DFT results

AlFeCo2 (space group P4/mmm) was studied in r²SCAN (remark: doubtful), where its N(E) within ~0.2 eV of E_F equals 0.254 states/eV per atom and its spin polarisation near the Fermi level equals 34.41 %. α-NaAlO2 (space group R-3m) (+0.5% uniaxial strain along [1-100]) was studied in GGA-PBE (remark: doubtful), where its hole conductivity effective mass (directional harmonic mean) equals 2.339 m_0. NbTiC2 (space group R-3m) was studied in GGA-PBEsol, where its E_form equals -0.81 eV atom⁻¹. Within MACE-MPA-0 (machine-learned potential), Rb5Cl4I (space group P4/mmm) is found to have a cell volume per atom of 39.3 Å³/atom. AlN (space group P63/mmc) was studied in GLLB-SC, where its calculated minimum direct band gap equals 4.561 eV. As measured, AlN (F-43m) has a smallest direct gap of 5.93 eV (film, spectroscopic ellipsometry). Ga3Sc3YN7 (space group I4mm) was studied in GGA-PBE, where its ρ equals 5.506 g/cm3, its mean nearest-neighbor separation equals 2.101 Å, its cell length a equals 3.239 Å, its lattice constant c equals 30.52 Å and its average nearest-neighbor distance at the 6-coordinate Ga site equals 2.203 Å. Within LDA, L12 MnPt3 (space group Pm-3m) is found to have a total magnetic moment per atom of 1.02 μB per atom. Experiment gives it a saturation moment per atom of 1.01 μB (Cu3Au type, 0 K, ordered state). SrHF (space group F-43m) was studied in PET-MAD-S 1.6 (machine-learned potential), where its cell volume per atom equals 16.2 Å³/atom. ordered Ta0.5Nb0.5W (space group F-43m) was studied in PET-OMat-S (machine-learned potential), where its polycrystalline shear modulus in the Voigt-Reuss-Hill approximation equals 68.30 GPa, its VRH Young's modulus equals 186.6 GPa, its elastic stiffness constant C11 equals 330.8 GPa, its elastic stiffness constant C12 equals 182.7 GPa, its elastic stiffness constant C44 equals 64.73 GPa and its ν_VRH equals 0.366. Within B3LYP, ZnPbS2 (space group P3m1) is found to have a calculated minimum direct band gap of 2.793 eV. Ge2Si (space group Pm) was studied in r²SCAN, where its cell volume per atom equals 21.8 Å³/atom. K2SbNbO6 (space group P4/mmm) was studied in LDA, where its calculated E_g equals 0.27 eV. rubidium iodide (space group Fm-3m) (keeping the KI lattice) was studied in GLLB-SC, where its electron effective mass m* equals 0.35 m_0. When unstrained RbI (Fm-3m) is measured, the electron mass is 0.72 m_e (polaron mass, low temperature, cyclotron resonance). Within r²SCAN, a sheet of MoSTe (+2% biaxial strain in its plane) (remark: doubtful) is found to have a VBM depth below vacuum of 4.46 eV. Within GGA-PBE, tin dioxide (space group P3221) is found to have a bulk modulus of 17 GPa. When SnO2 (rutile, P42/mnm) is measured, the bulk modulus is 218 GPa (K' assumed 7). Within GGA-PBEsol, ordered Ba0.5Sr0.5HfO3 (space group P4/mmm) ((100) biaxial strain, ε = +1%) is found to have a ΔE vs. the undeformed cell of 3.176 meV/atom and an average in-plane stress (tensile positive) of 3.803 GPa.